Calculated properties

We ran r2SCAN on AlB4NP4 (space group R3m) (at 5 GPa) and found that its mean atomic volume is 12 Å³/atom.
We ran r²SCAN+rVV10 on SrScAg2Ga2 (space group P-3m1) and found that its mean atomic volume is 22 Å³/atom.
We ran SevenNet-0 (machine-learned potential) on Ac1 Bi2 Li2 Na1 (space group P3̄m1) and found that its mean atomic volume is 27 Å³/atom.
We ran PBEsol on Ta5Mn4Ni (space group P4/mmm) (+1% biaxial strain in the (001) plane) and found that its mean atomic volume is 14 Å³/atom.
When L12 VCo₃ (ε_biax = +1% in the (111) plane) is calculated with MEAM (force field), the mean atomic volume is 11 Å³/atom. Experimentally, unstrained VCo3 (P6/mmm) has a volume of 11.21 Å³/atom (diffraction).
When lanthanum yttrium oxide (space group P6̄m2) (ε_biax = +1.6% in the (0001) plane) is calculated with PBEsol, the mean atomic volume is 21 Å³/atom.
We ran r2SCAN on Al5N4As (space group R-3m) and found that its mean atomic volume is 10 Å³/atom.
When In2 O1 Ti6 (space group P3̄m1) (initial space group C2/m) is calculated with r2SCAN, the mean atomic volume is 16 Å³/atom.
We ran PET-OMat-S (machine-learned potential) on magnesium orthovanadate (space group Cmce) and found that its mean atomic volume is 12 Å³/atom.
When La2Ru3CoZn4 (space group P-4m2) is calculated with r2SCAN, the mean atomic volume is 18 Å³/atom.
We ran TM on B1 yttrium nitride (uniaxial strain ε = +1.5% along [001]) and found that its mean atomic volume is 15 Å³/atom. When unstrained YN (Fm-3m) is measured, the volume is 14.65 Å³/atom (diffraction).
We ran HSE06+D3 on C3H3BrO2 (space group Cmc21) (at 1 GPa) and found that its mean atomic volume is 11 Å³/atom. In experiments on C3H3BrO2 (Cmc21) at ambient pressure, the volume is 12.60 Å³/atom (291 K, diffraction).
We ran r2SCAN on Sn1 Zn6 (space group R3̄m) and found that its mean atomic volume is 17 Å³/atom.
We ran HSE06 on hcp tantalum (space group P6₃/mmc) and found that its mean atomic volume is 18 Å³/atom. Experimentally, Ta (P-421m) has a volume of 18.41 Å³/atom (diffraction).
We ran r2SCAN on CdHg2SSe2 (space group Imm2) and found that its mean atomic volume is 28 Å³/atom.
We ran GFN1-xTB (tight binding) on Al1 As4 B3 (space group R3m) and found that its mean atomic volume is 15 Å³/atom.
We ran r2SCAN on K2N2F (space group C2/m) (remark: doubtful: two programs disagree under PBEsol) and found that its mean atomic volume is 18 Å³/atom.
When Ge4Si5C3 (space group Pm) (at 12 GPa) is calculated with HSE06, the mean atomic volume is 14 Å³/atom.
We ran r²SCAN+D3(BJ) on Bi8TeSe3O2 (space group Pm) and found that its mean atomic volume is 29 Å³/atom.
When C₄H₄Cl₂ (space group P1̄) is calculated with HSE06+D3, the mean atomic volume is 14 Å³/atom.
We ran SevenNet-l3i5 (machine-learned potential) on Mn3 Ni4 Pt4 (space group Immm) (ε_biax = -0.75% in the (001) plane) (remark: not the ground state; doubtful: it relaxed to a cell whose proportions differ from the given one's by over 8%) and found that its mean atomic volume is 13 Å³/atom.
When Cu1 Se1 Sn6 Te1 (space group P6̄) is calculated with r2SCAN, the mean atomic volume is 26 Å³/atom.
When 1T-Sc₂CCl₂ (space group P3̄m1) is calculated with rev-vdW-DF2, the mean atomic volume is 18 Å³/atom.
We ran PET-OMat-S+D3(BJ) (machine-learned potential) on C₄H₂₀Cl₆Ir₂O₆ (space group P1̄) (uniaxial strain ε = +1.5% along [100]) and found that its mean atomic volume is 11 Å³/atom.